## chalcopyrite AgAlS<sub>2</sub>, at a pressure of 1 GPa
WC results
calculated bandgap energy: 1.86 eV
lab value: AgAlS2 (I-42d) at ambient pressure: band gap = 3.13 eV (single crystal, room-temperature gap)

## Mg<sub>2</sub>SCl<sub>2</sub> (P-3m1)
DFT (LDA) results
calculated bandgap energy: 3.85 eV

## ZrPtNiZn (I-4m2)
DFT-HSE06 results
calculated bandgap energy: 0.00 eV

## TaWS<sub>2</sub>Se<sub>2</sub> (P3m1), (0001) biaxial strain, ε = +3%
HSE06+D3(BJ) results
calculated bandgap energy: 0.00 eV

## InSbS<sub>3</sub> (C2/m), (100) biaxial strain, ε = -0.5%
DD-RSH-CAM results
calculated bandgap energy: 1.79 eV

## hexagonal K<sub>3</sub>Sb
HSE06@PBE results
calculated bandgap energy: 1.00 eV
lab value: band gap = 1.1 eV (hexagonal, Na3As type, n-type)

## SrF<sub>2</sub> (P-62m), using the BaF<sub>2</sub> cell parameters
DD-RSH-CAM+SOC results
calculated bandgap energy: 11.95 eV

## IrPt (Pmma)
DFT-HSE06 results
calculated bandgap energy: 0.00 eV

## Ti<sub>3</sub>VC<sub>2</sub>N<sub>2</sub> (Cmmm)
HISS results
calculated bandgap energy: 0.00 eV

## InGaSeS (Pm)
HISS results
calculated bandgap energy: 1.44 eV

## zinc blende CdS (F-43m), uniaxially strained by -1% along [001]
DFT-HSE06 results
calculated bandgap energy: 1.87 eV
lab value: unstrained CdS (zincblende, F-43m): band gap = 2.4 eV (300 K, direct)

## CdO (Fm-3m), biaxially strained by -2.25% in the (110) plane, cell otherwise fixed
DFT-HSE06 results
calculated bandgap energy: 0.97 eV
lab value: unstrained CdO (rocksalt, Fm-3m): band gap = 0.84 eV (300 K, indirect)

## PbHgSe2 (R3m)
DFT-HSE06 results
calculated bandgap energy: 1.08 eV

## LaPdGe<sub>2</sub>Si (I4mm), (100) biaxial strain, ε = -1%
DFT-HSE06 results
calculated bandgap energy: 0.00 eV

## TiPb<sub>2</sub>S<sub>3</sub>Se<sub>3</sub> (P3m1), using the TiSn<sub>2</sub>S<sub>3</sub>Se<sub>3</sub> cell parameters
SCAN results
calculated bandgap energy: 0.00 eV

## NbCoSi (F-43m), +4.5% axial strain along [111] at fixed cross-section
r2SCAN50 results
calculated bandgap energy: 3.46 eV

## Ba<sub>3</sub>Ga<sub>2</sub>WO<sub>9</sub> (P-3m1)
DFT-HSE06 results
calculated bandgap energy: 4.03 eV

## Ba<sub>3</sub>PtAu<sub>2</sub>As<sub>3</sub> (R32)
DFT (LDA) results
calculated bandgap energy: 0.00 eV

## Zr<sub>2</sub>AuAg (Pmm2)
DFT-HSE06 results
calculated bandgap energy: 0.00 eV

## RbMgAgTe<sub>2</sub> (I-4m2), +1% axial strain along [001] at fixed cross-section
GW (G0W0@HSE06) results
calculated bandgap energy: 2.80 eV

## Au<sub>2</sub>AgAl (Cmmm), using the Au<sub>2</sub>AgZn cell parameters
DFT-HSE06 results
calculated bandgap energy: 0.00 eV

## AgGa<sub>2</sub>AsTe<sub>2</sub> (I-4m2)
DFT-HSE06 results
calculated bandgap energy: 0.65 eV

## CaCl<sub>4</sub> (P-1)
DFT-HSE06 results
calculated bandgap energy: 3.99 eV

## Ba<sub>2</sub>Zn<sub>2</sub>O<sub>2</sub>SeTe (P3m1)
DFT-HSE06 results
calculated bandgap energy: 1.95 eV